Calculated properties

r2SCAN run on trigonal Ba₂PtSn₆ (P-3m1) finished: G-modulus = 21.4 GPa, Young's modulus (Y) = 52.9 GPa, Poisson's ratio ν = 0.23, density = 7.46 g/cm^3, bulk modulus under hydrostatic loading = 30.6 GPa, elastic anisotropy index Aᵁ = 0.46
r2SCAN run on NaCl-type PrN finished: G-modulus = 97.5 GPa, Young's modulus (Y) = 238 GPa, Poisson's ratio ν = 0.22, density = 7.25 g/cm^3, bulk modulus under hydrostatic loading = 142 GPa, elastic anisotropy index Aᵁ = 0.02 [observed: density = 7.46 g/cm³ (rock salt)]
r2SCAN+rVV10 run on tetragonal NbOCl₃ (P-42₁m) finished: G-modulus = 11.8 GPa, Young's modulus (Y) = 28.9 GPa, Poisson's ratio ν = 0.23, density = 3.14 g/cm^3, bulk modulus under hydrostatic loading = 15.0 GPa, elastic anisotropy index Aᵁ = 2.6 [observed: NbOCl3 (P42/mnm): density = 3.05 g/cm³]
r2SCAN+rVV10 run on C22H34N2Ni2O20 (P-1) finished: G-modulus = 12.6 GPa, Young's modulus (Y) = 33.3 GPa, Poisson's ratio ν = 0.32, density = 1.85 g/cm^3, bulk modulus under hydrostatic loading = 22.2 GPa, elastic anisotropy index Aᵁ = 4.1
r2SCAN+rVV10 run on MgSb (Pbca) finished: G-modulus = 20.0 GPa, Young's modulus (Y) = 51.8 GPa, Poisson's ratio ν = 0.30, density = 4.29 g/cm^3, bulk modulus under hydrostatic loading = 41.7 GPa, elastic anisotropy index Aᵁ = 1.1
r2SCAN run on orthorhombic La₂PtCu (Pmc2₁) finished: G-modulus = 16.1 GPa, Young's modulus (Y) = 44.9 GPa, Poisson's ratio ν = 0.39, density = 8.86 g/cm^3, bulk modulus under hydrostatic loading = 70.4 GPa, elastic anisotropy index Aᵁ = 0.24
r2SCAN run on Mn2Co (Pnma) finished: G-modulus = 58.2 GPa, Young's modulus (Y) = 149 GPa, Poisson's ratio ν = 0.28, density = 7.36 g/cm^3, bulk modulus under hydrostatic loading = 110 GPa, elastic anisotropy index Aᵁ = 2.8
r2SCAN+U run on Fe(PO4)F (C2/c) finished: G-modulus = 31.3 GPa, Young's modulus (Y) = 68.9 GPa, Poisson's ratio ν = 0.10, density = 3.31 g/cm^3, bulk modulus under hydrostatic loading = 14.8 GPa, elastic anisotropy index Aᵁ = 5.4
r2SCAN run on orthorhombic SnWO₄ finished: G-modulus = 43.7 GPa, Young's modulus (Y) = 111 GPa, Poisson's ratio ν = 0.27, density = 7.36 g/cm^3, bulk modulus under hydrostatic loading = 81.5 GPa, elastic anisotropy index Aᵁ = 0.63 [observed: bulk modulus = 73.6 GPa (synchrotron powder XRD in a diamond-anvil cell)]
r2SCAN run on Rb3BiO3 (P213) finished: G-modulus = 8.7 GPa, Young's modulus (Y) = 22.7 GPa, Poisson's ratio ν = 0.30, density = 5.03 g/cm^3, bulk modulus under hydrostatic loading = 19.4 GPa, elastic anisotropy index Aᵁ = 0.15
r2SCAN run on orthorhombic Ca₃ZnIn (Cmcm) finished: G-modulus = 18.7 GPa, Young's modulus (Y) = 46.3 GPa, Poisson's ratio ν = 0.24, density = 3.35 g/cm^3, bulk modulus under hydrostatic loading = 29.2 GPa, elastic anisotropy index Aᵁ = 1.1
r2SCAN run on tetragonal NdMnAsO (P4/nmm) finished: G-modulus = 42.9 GPa, Young's modulus (Y) = 108 GPa, Poisson's ratio ν = 0.26, density = 6.50 g/cm^3, bulk modulus under hydrostatic loading = 74.7 GPa, elastic anisotropy index Aᵁ = 0.44